formula & space group & case & method & remark & result & expt. \\
\hline
Fe$_{4}$Ni(010) & Fmmm, #69 & 4.0 Å film & DFT-PBE & doubtful & spin polarisation near the Fermi level -65.38 % & - \\
VCo2Sn & Fm-3m & - & DFT-PBEsol & doubtful: the average over energy may be far from the value at the Fermi level itself, and can even change the other way & spin polarisation near the Fermi level 44.38 % & - \\
LiLaVO$_{4}$(100) & P4/nmm, #129 & 5.7 Å film & DFT-r2SCAN & doubtful: differences from other cells or methods may come from unequal k-meshes, smearings or other settings & spin polarisation near the Fermi level 99.98 % & - \\
ordered Hf$_{0.5}$Ti$_{0.5}$C & P4/mmm, #123 & Mn$_{\mathrm{Ti}}$, 25% Mn & DFT (LDA) & - & spin polarisation near the Fermi level 0.63 %; net spin moment of the cell 2.507 μB; largest spin moment on one atom 2.212 μB & - \\
MnCoNi$_{2}$ & Pmmm, #47 & - & DFT-PBEsol & not the ground state & spin polarisation near the Fermi level 11.86 %; largest spin moment on one atom 2.061 μB & - \\
L12 Ni$_{3}$Pt & - & - & r²SCAN+rVV10 & - & spin polarisation near the Fermi level -70.55 %; largest spin moment on one atom 0.899 μB; energy of mixing from Pt and Ni in the Fm-3m structure -86.44 meV/atom & - \\
L12 MnZn$_{3}$(111) & Pm-3m, #221 & 8.8 Å film & DFT-PBE & not the ground state; doubtful & spin polarisation near the Fermi level -26.55 % & - \\
Tl$_{2}$NiSnTe$_{4}$(100) & I-42m, #121 & 8.4 Å film & DFT-PBEsol & doubtful & spin polarisation near the Fermi level -47.91 % & - \\
L12 Fe3Ga & Pm-3m & - & DFT-PBEsol & - & spin polarisation near the Fermi level -23.22 %; largest spin moment on one atom 2.307 μB & Fe3Ga (Fm-3m): ordered moment 1.7 μB (for Fe) \\
Ni$_{6}$CuAu$_{5}$ & Pmm2, #25 & - & DFT (LDA) & doubtful & spin polarisation near the Fermi level -25.06 % & - \\
MnBi(10-10) & P6$_{3}$/mmc, #194 & 7.3 Å film & DFT-r2SCAN & doubtful & spin polarisation near the Fermi level -23.36 % & - \\
L11 PtCo(11-20) & R-3m, #166 & 4.1 Å film & DFT-PBE & - & spin polarisation near the Fermi level -71.83 %; largest spin moment on one atom 2.044 μB & - \\